Simulation summary

| formula | symmetry | case | functional | remark | result | experiment |
|---|---|---|---|---|---|---|
| α-Co2Si | - | - | DFT-PBE | - | lattice constant a 4.878 Å; length of lattice vector b 3.711 Å; unit cell dimension c 7.037 Å; theoretical density 7.610 g cm⁻³; average nearest-neighbor distance 2.304 Å; shortest interatomic distance 2.290 Å | a = 4.906, b = 3.729, c = 7.09 Å (powder, Guinier X-ray diffraction, on the paper's own axes), density = 7.28 g/cm³ (C37) |
| Nb1 O8 Ta1 Y2 | P-1 | - | MACE-MPA-0 (machine-learned potential) | - | Debye temperature from elastic constants 517.1 K | - |
| Co1 Ni1(10-10) slab | R-3m | 5.6 Å thick | optB88-vdW | - | work function Φ 4.5 eV | - |
| C1 N2 Zr3 | P-3m1 | - | PET-OMAD-S (machine-learned potential) | without LO-TO splitting | highest phonon wavenumber at q = 0 (without LO–TO splitting) 596 cm^-1 | - |
| ordered Ge0.2Si0.8(1 0 0) slab | C2/m | 16.9 Å thick hydrogen-passivated film | HSE06@PBE | - | electron affinity 3.5 eV | - |
| Al2 As3 Ga1 | Cc | neutral gallium vacancy, pure-element reservoirs, 36-atom supercell | LAK | doubtful: it includes the strain energy of another functional's geometry | E_f 4.5 eV | - |
| Al3InP2As2 | Pm | - | DFT-PBEsol | - | volume 23 Å³ per atom | - |
| AlVSe4 | I-4 | neutral V-on-Al antisite, under +1.2% of biaxial strain in the (001) plane, 30-atom cell | DFT-PBE | - | total spin magnetic moment of the cell 2 Bohr magnetons; maximum local spin moment 1.024 Bohr magnetons | - |
| LuAlO3 | I4/mcm | - | RPBE+D3 | doubtful: it includes the strain energy of another functional's geometry | enthalpy of formation -3.1 eV per atom | - |
| Cu2 Sb2 Sr1 | P4/nmm | neutral strontium vacancy, pure-element reservoirs, 30-atom supercell | DFT-r2SCAN | - | E_f 3.6 eV | - |
| CaC2-I | I4/mmm | (110) surface, 8.1 Å film | DFT-r2SCAN | - | electron affinity 3.2 eV | - |
| C40 NbSi2(0001) slab | - | 8.8 Å thick | PW91 | - | work function Φ 4.0 eV | NbSi2 (P6222): work function = 4.19 eV (298 K) |
| Ni6PGa2 | P-62m | - | PET-OMat-S (machine-learned potential) | - | volume 12 Å³ per atom | - |
| CsCl-type RuSi(1 1 0) slab | Pm-3m | 12.5 Å thick | WC | - | electronic DOS in a window of about ±0.2 eV centered on the Fermi energy 0.315 states/eV per atom | - |
| Bi1 Sb1 Sn1 Te4 | R3m | neutral tin on the bismuth site, pure-element reservoirs, 28-atom supercell | PET-OMAD-S (machine-learned potential) | doubtful: it includes the strain energy of another functional's geometry | E_f 0.0 eV | - |
| Al1 Ga3 Se2 Te2 | - | atomically thin sheet | PET-OMAD-S (machine-learned potential) | - | enthalpy of formation -0.4 eV per atom | - |